First-principles data

Task: estimate the r2SCAN+SOC result for famatinite Cu3SbS4 (space group I-42m) (+2.4% biaxial strain in the (100) plane, other dimensions held).
Answer: near-Fermi-level density of states (DOS, window half-width ≈ 0.2 eV) 0.198 states/eV per atom, E$_{strain}$ 10.71 meV atom⁻¹ and average in-plane stress (σ$_{xx}$ + σ$_{yy}$)/2 (tensile > 0) 3.582 GPa

Q: What does PET-MAD-S 1.6 (machine-learned potential) give for WPdPt (space group Cmcm) (under biaxial strain of +3.6% in the (100) plane)?
A: The V/N is 15.8 Å^3/atom.

Task: estimate the DFT (r2SCAN) result for Sr2La2O2S3 (space group C2/m).
Answer: ρ$_{calc}$ 4.233 g cm⁻³, average nearest-neighbor distance 2.483 Å, lattice parameter along the a axis 13.65 Å, cell length b 4.140 Å, lattice constant c 10.56 Å and ∠(a, c) of the conventional cell 130.2 deg

Task: estimate the DFT (r2SCAN) result for KGeO$_{2}$H (space group Cmcm).
Answer: theoretical band gap E$_{g}$ 4.03 eV

Q: What does hybrid DFT (HSE06) give for Mg$_{2}$CuN$_{2}$ (space group C2/m)?
A: The E$_{form}$ is -0.27 eV atom⁻¹.

Task: estimate the MACE-MPA-0 (machine-learned potential) result for LaAg$_{2}$GaS$_{4}$ (space group I$\bar{4}$).
Answer: lowest optical-branch frequency at the BZ center (negative for an imaginary mode) 27.29 cm-1

Task: estimate the hybrid DFT (HSE06) result for Sc$_{3}$Hf$_{2}$AlRh$_{6}$ (space group Immm).
Answer: V/N 16.2 Å^3/atom

Task: estimate the DFT (PBEsol) result for Ti3CoRh2 (space group P4/mmm).
Answer: E$_{form}$ -0.64 eV atom⁻¹

Q: What does DFT (PBEsol) give for CuAl2-type In$_{2}$Cu ([001]–[100] shear strain: +4.5%)?
A: The lowest optical-branch frequency at the BZ center (negative for an imaginary mode) is 72.37 cm-1.

Q: What does r2SCAN+rVV10 give for Pb$_{2}$ZrNbO$_{6}$ (space group R3m)?
A: The near-Fermi-level density of states (DOS, window half-width ≈ 0.2 eV) is 0.405 states/eV per atom.

Q: What does rVV10 give for ZrTiPSe2 (space group P2/m)?
A: The E$_{form}$ is -1.19 eV atom⁻¹.

Q: What does rev-vdW-DF2 give for TaNb$_{2}$Ru$_{3}$Ni$_{3}$Cu$_{3}$ (space group P$\bar{1}$)?
A: The near-Fermi-level density of states (DOS, window half-width ≈ 0.4 eV) is 0.402 states/eV per atom.

Q: What does optB88-vdW give for ZrTi$_{2}$Se$_{6}$ (space group R$\bar{3}$) (under biaxial strain of +4.5% in the (0001) plane) (remark: without LO-TO splitting)?
A: The highest phonon wavenumber at q = 0 (without LO–TO splitting) is 239 cm-1.

Task: estimate the HSE06+D3(BJ) result for SbBr$_{3}$ (space group P$\bar{1}$) (under 2 GPa).
Answer: theoretical direct band gap 2.666 eV

Q: What does DFT (r2SCAN) give for In$_{2}$GaAlAs$_{3}$P (space group Cm) (under biaxial strain of -2% in the (001) plane)?
A: The theoretical direct band gap is 0.966 eV.

Task: estimate the GW (G0W0@HSE06) result for PbBr$_{3}$ (space group C2/m).
Answer: theoretical direct band gap 3.895 eV

Q: What does DD-RSH-CAM give for GaPS₂Se₂ (space group C2) (cell parameters taken from InPS₂Se₂)?
A: The theoretical direct band gap is 3.671 eV.

Task: estimate the hybrid DFT (HSE06) result for PdPtF6 (space group R-3) (+1% uniaxial strain along [0001]) (remark: doubtful: it relaxed to a cell whose proportions differ from the given one's by over 8%).
Answer: near-Fermi-level density of states (DOS, window half-width ≈ 0.2 eV) 0.565 states/eV per atom, E$_{strain}$ 0.146 meV atom⁻¹ and σ$_{uniaxial}$ (tensile > 0) 0.341 GPa

Q: What does rev-vdW-DF2 give for Ba$_{4}$AlGaTe$_{8}$ (space group Pm)?
A: The V/N is 37.2 Å^3/atom.

Task: estimate the DFT (PBEsol) result for wurtzite GaP (under biaxial strain of +1.5% in the (11$\bar{2}$0) plane).
Answer: V/N 20.5 Å^3/atom
In the lab, unstrained GaP (F-43m) shows a volume of 20.24 Å³/atom (diffraction).

Q: What does HSE03 give for NiSbAs (space group P21/c)?
A: The theoretical band gap E$_{g}$ is 0.00 eV.

Q: What does hybrid DFT (HSE06) give for Pd$_{2}$CuAl$_{3}$ (space group P$\bar{3}$m1)?
A: The V/N is 13.9 Å^3/atom.

Task: estimate the vdW-DF-cx result for IrRh$_{2}$P$_{3}$I$_{5}$Cl (space group Cm) (remark: doubtful: it includes the strain energy of another functional's geometry).
Answer: E$_{form}$ -0.50 eV atom⁻¹

Q: What does DFT (PBEsol) give for LiMoCl$_{6}$ (space group R$\bar{3}$)?
A: The E$_{form}$ is -1.11 eV atom⁻¹.

Task: estimate the evGW0@r2SCAN result for InGaMgO$_{4}$ (space group R3m).
Answer: theoretical direct band gap 4.095 eV

Q: What does DFT (PBEsol) give for BaPt$_{2}$BAs (space group I4mm)?
A: The theoretical band gap E$_{g}$ is 0.00 eV.

Q: What does DFT (PBEsol) give for Sc$_{2}$TiCu$_{3}$ (space group Cmmm)?
A: The total magnetic moment per atom is 0.12 μB/atom.

Task: estimate the mBEEF result for PdZnAs (space group F$\bar{4}$3m).
Answer: V/N 16.9 Å^3/atom

Task: estimate the DFT (r2SCAN) result for NaHS (space group I4/m) (under biaxial strain of -1.2% in the (001) plane).
Answer: lowest optical-branch frequency at the BZ center (negative for an imaginary mode) 39.77 cm-1, average high-frequency dielectric constant 3.311, static refractive index n(0) averaged over directions 1.820 and optical anisotropy Δn (n$_{e}$ − n$_{o}$) -0.098

Q: What does PET-OMAD-S (machine-learned potential) give for CaRu2BGe2 (space group P4/mmm)?
A: The bulk elastic modulus is 140 GPa.

Q: What does vdW-DF2 give for L12 Pt$_{3}$Al (remark: without LO-TO splitting)?
A: The highest phonon wavenumber at q = 0 (without LO–TO splitting) is 177 cm-1.

Task: estimate the DFT (r2SCAN) result for Y$_{2}$CF$_{2}$ (space group P$\bar{3}$m1).
Answer: lattice parameter along the a axis 3.664 Å, lattice constant c 6.322 Å, ρ$_{calc}$ 5.146 g cm⁻³ and average nearest-neighbor distance 2.408 Å
Experiment gives it a = 3.665, c = 6.297 Å (300 K, powder XRD).